{"formula": "Ba2La4Nb2O13 (barium lanthanum niobium oxide)", "sg": "P-1", "xc": "r2SCAN", "volume [Å³ per atom]": 15}
{"formula": "Y2Cu2O5 (yttrium copper oxide)", "sg": "I41/amd", "experimental value": "Y2Cu2O5 (Pna21): volume = 13.07 Å³/atom (diffraction)", "xc": "r2SCAN+U", "volume [Å³ per atom]": 13}
{"formula": "Ga2Ru3MnMoTi", "sg": "Cmme", "xc": "r2SCAN", "volume [Å³ per atom]": 14}
{"formula": "Li5AsO", "sg": "P21/m", "xc": "r2SCAN+rVV10", "volume [Å³ per atom]": 12}
{"formula": "intermetallic Ti4Cu11Zn", "sg": "Pm-3m", "xc": "r2SCAN", "volume [Å³ per atom]": 13}
{"formula": "AuSr3PO2", "sg": "Pmm2", "xc": "r2SCAN", "volume [Å³ per atom]": 22}
{"formula": "Cs3Sb2Br6Cl3", "sg": "P-3m1", "xc": "r2SCAN+rVV10", "volume [Å³ per atom]": 35}
{"formula": "Bi2Sn2O5 (bismuth tin oxide)", "sg": "P21", "xc": "r2SCAN+rVV10", "volume [Å³ per atom]": 17}
{"formula": "BaCrMoTe4", "sg": "P-1", "xc": "r2SCAN", "volume [Å³ per atom]": 30}
{"formula": "W2Ge (tungsten germanide)", "sg": "P4/nmm", "xc": "r2SCAN", "volume [Å³ per atom]": 15}
{"formula": "PtV2Te3 (platinum vanadium telluride)", "sg": "P3m1", "xc": "r2SCAN+rVV10", "volume [Å³ per atom]": 24}
{"formula": "ferroelectric tin hexathiohypodiphosphate", "experimental value": "volume = 22.86 Å³/atom (diffraction)", "xc": "r2SCAN", "volume [Å³ per atom]": 25}
{"formula": "Ti2SiN4", "sg": "Cmmm", "xc": "r2SCAN", "volume [Å³ per atom]": 10}
{"formula": "Li2Sc3P3S", "sg": "R3m", "xc": "r2SCAN", "volume [Å³ per atom]": 18}
{"formula": "Cr2MoO7 (chromium molybdenum oxide)", "sg": "Cm", "xc": "r2SCAN", "volume [Å³ per atom]": 12}
{"formula": "ZnNi3O4", "sg": "I4/mmm", "xc": "r2SCAN+U", "volume [Å³ per atom]": 9}
{"formula": "VCo2Pt", "sg": "Pmmn", "xc": "r2SCAN", "volume [Å³ per atom]": 12}
{"formula": "AgAlTi2O6 (silver aluminum titanium oxide)", "sg": "R-3", "xc": "r2SCAN", "volume [Å³ per atom]": 11}
{"formula": "In2Sn2S5 (indium tin sulfide)", "sg": "P21/m", "xc": "r2SCAN+rVV10", "volume [Å³ per atom]": 24}
{"formula": "IrTh3H4O4", "sg": "P4/mmm", "xc": "r2SCAN+rVV10", "volume [Å³ per atom]": 12}
{"formula": "Sr2YCoO5 (strontium yttrium cobalt oxide)", "sg": "Pnma", "xc": "r2SCAN+U", "volume [Å³ per atom]": 14}
{"formula": "NiAl3O8H4", "sg": "P-1", "xc": "r2SCAN", "volume [Å³ per atom]": 8}
{"formula": "Zn2Ga3Ge5 (zinc gallium germanide)", "sg": "P2/c", "xc": "r2SCAN", "volume [Å³ per atom]": 20}
{"formula": "InSn2As", "sg": "Pmmn", "xc": "r2SCAN+rVV10", "volume [Å³ per atom]": 32}